First-principles data

vdW-DF-C09 gives LaScB₂O₆ (R3̄) (under uniaxial strain of +0.75% in the [112̄0] direction) an energy relative to the unstrained cell of 0.308 meV/atom and a uniaxial stress, positive in tension of 1.168 GPa. PET-OMAD-S (machine-learned potential) gives Na₃AsSe₄ (I4̄3m) a formation energy of -0.67 eV/atom. PBE+U gives CoGeCrO₄ (Pnma) a largest spin moment on one atom of 3.720 μB. DFT-PBE predicts that ScIn₄AlN₆ (Cm) (under uniaxial strain of -2% in the [100] direction) has a longest distance from Al to its first shell of neighbours of 2.009 Å and a mean transverse strain of 0.623 %. LDA (VWN) predicts that PdReSe₄ (P3m1) (at 0.5 GPa) has a density of states within about 0.2 eV of the Fermi level of 0.735 states/eV per atom, a spin polarisation near the Fermi level of 49.91 % and a largest spin moment on one atom of 0.623 μB. LDA (VWN) gives Sc6HgAlC2 (P4/mmm) (-2.25% biaxial strain in the (001) plane) a density of states within about 0.2 eV of the Fermi level of 0.669 states/eV per atom. Measurements on TaSe2 (P63/mmc) find a plasma energy of 0.746 eV (single crystal, along c, polarised reflectivity). PBE+D3(BJ) predicts that TaSe₂ (R3̄m) has a density of states within about 0.2 eV of the Fermi level of 0.522 states/eV per atom, a mean Fermi velocity of 5.307 10⁵ m/s, a Drude plasma energy (mean over directions) of 4.493 eV, a Drude plasma energy (in the basal plane) of 5.249 eV, a Drude plasma energy (along c) of 2.333 eV and a resistivity times mean free path, ρλ (mean over directions) of 14.04 10⁻¹⁶ Ω m². PBE+U gives LaGd₃O₆ (Pm) a hole mass (harmonic mean over directions) of 1.051 m_e and a largest spin moment on one atom of 6.842 μB. DFT-PBEsol predicts that CsGaF4 (I-4m2) has an elastic constant C44 of 9.15 GPa. DFT-PBE predicts that Ga₂Al₂NP₃ (Fmm2) has a volume of 17.9 Å³/atom. DFT (LDA) gives β-Sn₃N₄ (ε_biax = -1% in the (112̄0) plane) an energy relative to the unstrained cell of 2.101 meV/atom and a mean in-plane stress, positive in tension of -2.151 GPa. DFT-PBEsol gives HfTa₂C₃ (C2/m) a density of states within about 0.4 eV of the Fermi level of 0.268 states/eV per atom and an energy relative to the P2/m order of -7.540 meV/atom. DFT (LDA) gives ordered CaHf₀.₅Zr₀.₅O₃ (P4/mmm) (remark: doubtful: it includes the strain energy of another functional's geometry) a formation energy of -3.65 eV/atom. Experimentally, GdScO3 (Pnma) has a volume of 12.47 Å³/atom (diffraction). SevenNet-l3i5 (machine-learned potential) gives GdScO₃ (P3m1) a volume of 13.0 Å³/atom. DFT-PBEsol gives Mg₂ZrO₄ (Imma) (under uniaxial strain of +3% in the [010] direction) a theoretical band gap of 3.98 eV. DFT (LDA) predicts that ZnSiN2 (P3m1) (+1.2% biaxial strain in the (0001) plane) has an energy relative to the unstrained cell of 3.764 meV/atom and a mean in-plane stress, positive in tension of 4.861 GPa. LDA (VWN) gives LiPd₃ (Pm3̄m) a density of states within about 0.2 eV of the Fermi level of 0.899 states/eV per atom and a mean Fermi velocity of 3.277 10⁵ m/s. In the lab, SbNi3 (Pmmn) shows a volume of 13.02 Å³/atom (diffraction). DFT-PBEsol gives SbNi3 (Pmmn) a volume of 12.4 Å³/atom. DFT-PBEsol gives Fe₂AsBr (P6̄m2) (at 5 GPa) a lattice constant a of 3.583 Å, a lattice constant c of 5.558 Å, a density of 7.161 g/cm³, a mean distance to the nearest neighbour of 2.381 Å, a shortest distance from Br to its first shell of neighbours of 2.645 Å and a longest distance from Br to its first shell of neighbours of 2.645 Å. CHGNet 0.3.0 (machine-learned potential) predicts that dhcp Al (ε_biax = +3% in the (0001) plane) (remark: without LO-TO splitting) has a highest zone-center phonon of 187 cm-1. HSE06@PBE gives ordered Mg₀.₇₅Cd₀.₁₂₅Zn₀.₁₂₅O (P4/mmm) (ε_biax = +0.75% in the (001) plane) a theoretical band gap of 2.85 eV. PET-OMat-S (machine-learned potential) predicts that ordered AlAs₀.₅Sb₀.₅ (P3m1) ((0001)-plane biaxial strain: -3%, cell clamped out of plane) has a lowest optical phonon at the zone centre (negative if imaginary) of 32.16 cm⁻¹. DFT-PBE predicts that SnZn3O4 (P3m1) has a theoretical smallest direct gap of 0.643 eV. Experiment gives unstrained LaMn2Ge2 (I4/mmm) an ordered moment of 3 μB (for Mn, 2 K, neutron diffraction). DFT-PBEsol predicts that LaMn₂Ge₂ (I4/mmm) (ε_biax = -3% in the (001) plane) has a density of states within about 0.2 eV of the Fermi level of 0.646 states/eV per atom, a spin polarisation near the Fermi level of -26.35 % and a largest spin moment on one atom of 2.197 μB.